Calculated properties

Q: What does r2SCAN+SOC give for VFe3 [Pm-3m] (remark: doubtful)?
A: The net magnetic moment is 1.19 μB/atom.

Q: What does HSE06+D3(BJ) give for C4H10N2O4 [P2_12_12_1, #19]?
A: The volume is 7.8 Å³/atom.
Experimentally, it has a volume of 8.11 Å³/atom (diffraction).

Task: estimate the DFT (PBEsol) result for CdPb3S3Se [R3m, #160].
Answer: volume 24.7 Å³/atom

Q: What does r2SCAN-L give for La2Ni2SnSiAs2 [P4mm]?
A: The volume is 21.8 Å³/atom.

Task: estimate the DFT (r2SCAN) result for WMn2GaB4 [Pmmm] (remark: doubtful).
Answer: formation energy -0.24 eV/atom

Task: estimate the r2SCAN+D3(BJ) result for ordered Bi2Se1.5Te1.5 [R3m, #160] (+0.8% axial strain in the [11-20] direction).
Answer: volume 32.0 Å³/atom

Task: estimate the DFT (LDA) result for Y3Rh2ZnIn3 [P-62m, #189].
Answer: density of states within about 0.2 eV of the Fermi level 0.641 states/eV per atom

Task: estimate the HSE06+D3 result for C5H12O4 [I-4] (at 8 GPa).
Answer: change in volume -17.36 %

Task: estimate the r2SCANh result for Sb2Te3 [P2_1/m, #11].
Answer: onset of strong absorption (10 per μm) 0.984 eV, reflectance at 589 nm 56.81 %, refractive index at 589 nm 4.853, extinction coefficient at 589 nm 3.269, refractive index at 193 nm 0.947 and extinction coefficient at 193 nm 1.811
Measurements on Sb2Te3 (trigonal, R-3m) find a refractive index of 9.

Task: estimate the N12-SX result for RbLi2BrCl2 [Immm, #71] (+1.6% axial strain in the [010] direction).
Answer: computed smallest direct gap 6.107 eV

Q: What does vdW-DF-C09 give for ordered CdPb2I5.5Br0.5 [Pm, #6] (lattice fixed to that of Sr2Pb4I11Br)?
A: The computed smallest direct gap is 1.751 eV.

Q: What does DFT (r2SCAN) give for Ca2AlO4 [I4/mmm, #139]?
A: The formation energy is -3.00 eV/atom.

Task: estimate the BEEF-vdW result for W4CoGaS8 [F-43m] (on the lattice of Cr4CoGaS8).
Answer: density of states within about 0.4 eV of the Fermi level 0.526 states/eV per atom

Q: What does B1WC give for GeC2O4 [C2/c]?
A: The computed band gap is 3.93 eV.

Task: estimate the hybrid DFT (HSE06) result for Sn3Bi2Se6 [P-31m, #162] (remark: doubtful: it includes the strain energy of another functional's geometry).
Answer: formation energy -0.33 eV/atom

Task: estimate the hybrid DFT (HSE06) result for CdZnGeSe4 [I-4, #82] (-4.5% equibiaxial strain in (001)).
Answer: mean electron effective mass 0.17 m_e